Simulation summary

Formula	Space group	measured	Functional	Remark	Result
yttrium nickel phosphide YNiP2	I-4m2	-	PBEsol	-	stiffness matrix element C13 84.86 GPa; stiffness matrix element C33 229.7 GPa; stiffness matrix element C44 104.1 GPa; ν (Hill average) 0.233; longitudinal sound speed in the polycrystalline material 6.805 km/s; vt (polycrystal) 4.015 km/s
Rh4Ni	R-3m	-	PBEsol	-	stiffness matrix element C13 147.4 GPa; stiffness matrix element C33 522.0 GPa; stiffness matrix element C44 138.7 GPa; largest on-site spin moment 0.514 μ_B; ν (Hill average) 0.264; longitudinal sound speed in the polycrystalline material 6.360 km/s
intermetallic FeCo5Al4	P4/mmm	-	r2SCAN	-	stiffness matrix element C13 192.5 GPa; stiffness matrix element C33 236.3 GPa; stiffness matrix element C44 156.8 GPa; largest on-site spin moment 3.058 μ_B; ν (Hill average) 0.318; longitudinal sound speed in the polycrystalline material 6.111 km/s
cesium rubidium gold chloride CsRbAuCl	R3m	-	PBEsol	-	stiffness matrix element C13 10.79 GPa; stiffness matrix element C33 18.97 GPa; stiffness matrix element C44 10.11 GPa; ν (Hill average) 0.300; longitudinal sound speed in the polycrystalline material 2.108 km/s; vt (polycrystal) 1.126 km/s
Au2AgZn	P4/mmm	-	PBEsol	-	stiffness matrix element C13 141.0 GPa; stiffness matrix element C33 151.9 GPa; stiffness matrix element C44 59.32 GPa; ν (Hill average) 0.419; longitudinal sound speed in the polycrystalline material 3.467 km/s; vt (polycrystal) 1.296 km/s
intermetallic Fe6GaAl	P4/mmm	-	HSE06	doubtful: it relaxed to a cell whose proportions differ from the given one's by over 8%	stiffness matrix element C13 117.8 GPa; stiffness matrix element C33 160.9 GPa; stiffness matrix element C44 120.8 GPa; largest on-site spin moment 3.120 μ_B; ν (Hill average) 0.298
Mn2Co4Ga2C	I4/mmm	-	PBEsol	-	stiffness matrix element C13 179.8 GPa; stiffness matrix element C33 310.4 GPa; stiffness matrix element C44 115.6 GPa; largest on-site spin moment 2.263 μ_B; ν (Hill average) 0.300; longitudinal sound speed in the polycrystalline material 6.328 km/s
manganese dicyanamide (MnC4N6)	P42/mnm	MnC4N6 (Pnnm): ordered moment = 4.61 μB (for Mn, neutron powder diffraction)	HSEsol	not the ground state	stiffness matrix element C13 40.04 GPa; stiffness matrix element C33 152.8 GPa; stiffness matrix element C44 8.20 GPa; largest on-site spin moment 4.396 μ_B; ν (Hill average) 0.378
BaPtTeO6	P312	-	PBEsol	-	stiffness matrix element C13 59.78 GPa; stiffness matrix element C33 117.7 GPa; stiffness matrix element C44 36.12 GPa; ν (Hill average) 0.327; longitudinal sound speed in the polycrystalline material 4.787 km/s; vt (polycrystal) 2.427 km/s
GeSeTe	P3m1	-	LDA	-	stiffness matrix element C13 34.94 GPa; stiffness matrix element C33 58.90 GPa; stiffness matrix element C44 12.19 GPa; ν (Hill average) 0.408
MgCd3STe3	P3m1	-	PBEsol	-	stiffness matrix element C13 29.49 GPa; stiffness matrix element C33 69.34 GPa; stiffness matrix element C44 11.76 GPa; ν (Hill average) 0.352; longitudinal sound speed in the polycrystalline material 3.436 km/s; vt (polycrystal) 1.641 km/s
Na2CdGeO4	I-4	-	PBEsol	-	stiffness matrix element C13 62.07 GPa; stiffness matrix element C33 67.81 GPa; stiffness matrix element C44 39.36 GPa; ν (Hill average) 0.357; longitudinal sound speed in the polycrystalline material 4.752 km/s; vt (polycrystal) 2.241 km/s